InN [F-43m] by LDA -> volume 15.1 Å³/atom [lab value: InN (P63mc): volume 15.39 Å³/atom (diffraction)]
cubic magnesium zirconate [Pm-3m] by TPSS -> volume 13.8 Å³/atom
monoclinic SnSSe [P2/m] by SevenNet-l3i5+D3(BJ) (machine-learned potential) -> volume 24.5 Å³/atom
trigonal GaAl2P3 (gallium aluminum phosphide) [P3m1] by PBE+D3(BJ) -> volume 20.3 Å³/atom
Na2CO3 [C2/m], -2.4% biaxial strain in the (001) plane by LDA -> volume 10.4 Å³/atom [lab value: unstrained Na2CO3 (C2/m): volume 11.39 Å³/atom (110 K, diffraction)]
rhombohedral ordered InAl0.5Ga0.5O3 [R3], +1% equibiaxial strain in (0001) by PBEsol -> volume 10.8 Å³/atom
Ga2SeS [P63mc] by PBE+D3 -> volume 23.9 Å³/atom
Ba2TiZrO6 [P4/mmm] by CHGNet 0.3.0 (machine-learned potential) -> volume 14.3 Å³/atom
trigonal Zn3Cd3S4Se2 [P3m1] by PBE -> volume 24.2 Å³/atom
trigonal ZrTaWC3 (zirconium tantalum tungsten carbide) [P-3m1], P-3m1 ordered phase, 33% dissimilar pairs by PBEsol -> volume 11.2 Å³/atom
Ti6BSi2 [P-62m] by PBE -> volume 14.7 Å³/atom [lab value: volume 14.86 Å³/atom (diffraction)]
monoclinic Ta3Ti2C5 (tantalum titanium carbide) [C2/m], uniaxial strain ∥ [010]: -0.75% by PBEsol -> volume 10.5 Å³/atom
trigonal Sn3SSeTe [P3m1] by PBEsol -> volume 26.9 Å³/atom
hexagonal intermetallic ThGa2 [P6/mmm], +0.75% equibiaxial strain in (0001) by PET-OMat-S (machine-learned potential) -> volume 22.6 Å³/atom [lab value: unstrained ThGa2 (P6/mmm): volume 22.17 Å³/atom (diffraction)]
trigonal ordered Sc0.25Ga0.25Al0.5N [P3m1], -0.5% equibiaxial strain in (0001) by PBEsol -> volume 11.5 Å³/atom
monoclinic Rb2Fe3O4 (rubidium iron oxide) [C2/c] by PBE+U -> volume 16.5 Å³/atom